compound & symmetry & system & expt. & functional & remark & result \\
\hline
PbSi7 & R3m & - & - & PET-OMAD-S (machine-learned potential) & - & E_f 0.18 eV atom⁻¹ \\
As1 In3 Sb2 & Imm2 & pressurized to 4 GPa & - & DFT-PBEsol & - & volume 30.1 A^3/atom \\
Cr1 Hf4 N5 & I4/m & - & - & RPBE & - & average DOS within approximately ±0.2 eV of the Fermi level 0.390 states/eV per atom; electron spin polarization in an energy window around EF 14.37 %; largest local spin magnetic moment μ_spin 2.106 Bohr magnetons \\
As1 Sb3 Se3 & R3m & in the Tl3AsSe3 lattice & - & PET-MAD-S 1.6 (machine-learned potential) & - & lowest optical phonon frequency at Γ (imaginary shown as negative) 41.63 cm-1 \\
rhombohedral aluminum carbide & - & under uniaxial strain of -1.2% in the [1-100] direction & unstrained Al4C3 (R-3m): volume 11.42 Å³/atom (diffraction) & MACE-MPA-0 (machine-learned potential) & - & volume 11.6 A^3/atom \\
Al1 I8 Mg2 Tl1 & Cmmm & - & - & PBE+D4 & - & harmonic average of the effective mass of holes over crystal directions 0.463 m₀ \\
Cr1 Na7 P4 & Pmn21 & - & - & DFT-PBE & - & E_f -0.34 eV atom⁻¹ \\
B2 C1 S1 & R3m & +2.4% (11-20) biaxial strain & - & DFT-PBEsol & - & cell parameter a 2.938 Å; lattice constant c 15.17 Å; theoretical density 2.931 g/cc; average nearest-neighbour interatomic distance 1.692 Å; min. C–1NN distance 1.587 Å; largest C–ligand distance in the first coordination shell 1.736 Å \\
Co3 Ni1 Ru1 Si10 & Cm & under uniaxial strain of +2% in the [010] direction & - & DFT-r2SCAN & - & largest Ru–ligand distance in the first coordination shell 2.436 Å; mean transverse strain ε_trans -0.647 % \\
tetragonal barium titanate & P4mm & +2.4% [110] uniaxial strain, lateral dimensions fixed & - & DFT-PBEsol & - & average nearest-neighbour interatomic distance 2.099 Å; min. Ba–1NN distance 2.804 Å; largest Ba–ligand distance in the first coordination shell 2.914 Å \\
Ca1 S6 Sb2 Ti1 & R3 & - & - & DFT-PBE & doubtful & electron band mass 1.55 m₀ \\
TiCuBi & P63/mmc & - & - & DFT-PBEsol & - & average DOS within approximately ±0.2 eV of the Fermi level 0.956 states/eV per atom; electron spin polarization in an energy window around EF 5.67 %; largest local spin magnetic moment μ_spin 0.599 Bohr magnetons \\
Ge1 O12 Sn1 Ti4 & C2 & - & - & vdW-DF-cx & doubtful & harmonic average of the effective mass of holes over crystal directions 3.402 m₀ \\
Co3 Cu4 Ni1 & C2 & -0.5% (100) biaxial strain & - & EAM (force field) & - & volume 11.3 A^3/atom \\
zinc blende ZnSe & - & - & electronic permittivity 5.9 & DFT-PBEsol & doubtful & mean clamped-ion dielectric constant 7.425 \\
Hf1 Si4 Ta1 & F222 & - & - & DFT-PBEsol & - & average DOS within approximately ±0.2 eV of the Fermi level 0.231 states/eV per atom \\
Sn1 Zn1 & I-4m2 & - & - & PET-MAD-S 1.6 (machine-learned potential) & without LO-TO splitting & highest-frequency Γ mode without LO–TO splitting 156 cm-1 \\
O2 Tl1 V1 & P212121 & - & - & PBE+U & - & largest local spin magnetic moment μ_spin 1.900 Bohr magnetons \\
Bi1 Ge2 Sb1 Se5 & R3m & - & - & rev-vdW-DF2 & - & volume 26.3 A^3/atom \\
Fe3 Pd1 & P-6m2 & - & - & WC & - & net magnetic moment μ 2.14 μB per atom \\
β-nickel monoaluminide & - & - & - & DFT-r2SCAN & - & average DOS within approximately ±0.2 eV of the Fermi level 0.400 states/eV per atom \\
Al1 As1 In1 P1 & R3m & -1% (0001) biaxial strain & - & HSE06@PBE & - & calculated smallest direct gap 1.509 eV \\
Ni & Fm-3m & - & bulk modulus 176 GPa (fcc, polycrystal) & MACE-MPA-0 (machine-learned potential) & - & incompressibility 216 GPa \\
Ga6 N5 P1 & P31m & - & - & DFT-r2SCAN & - & E_f -0.51 eV atom⁻¹ \\
Gd1 In4 Li2 & Pnma & - & - & PBE+U & - & E_f -0.32 eV atom⁻¹ \\
C1 Mo1 N2 Ti2 & Imm2 & - & - & DFT-PBE & - & E_f -1.10 eV atom⁻¹ \\
face-centered cubic palladium & - & - & shear modulus 48.1 GPa (293 K), Young's modulus 117 GPa (cold worked), C11 227 GPa (single crystal), C12 176.04 GPa (fcc, single crystal, 300 K, adiabatic) & DFT (LDA) & - & average DOS within approximately ±0.2 eV of the Fermi level 2.063 states/eV per atom; mean magnitude of the group velocity on the Fermi surface 3.087 10⁵ m/s; Hill shear modulus 55.09 GPa; Hill-averaged Young's modulus 153.2 GPa; elastic constant C11 270.8 GPa; elastic constant C12 212.5 GPa \\
MoTaSe4 & P-6m2 & - & - & vdW-DF-cx & - & average DOS within approximately ±0.2 eV of the Fermi level 0.439 states/eV per atom \\
Al2 Ru1 & Fm-3m & - & - & DFT (LDA) & without LO-TO splitting & highest-frequency Γ mode without LO–TO splitting 331 cm-1 \\
Co1 Hg3 O4 & Cm & - & - & DFT-PBEsol & - & E_f -0.38 eV atom⁻¹ \\
cubic perovskite CaNbO3 & - & - & - & DFT-PBE & - & volume 13.0 A^3/atom \\
ordered W0.5Mo0.5S2 & P-6m2 & - & - & PBE+D3(BJ) & - & volume 17.3 A^3/atom \\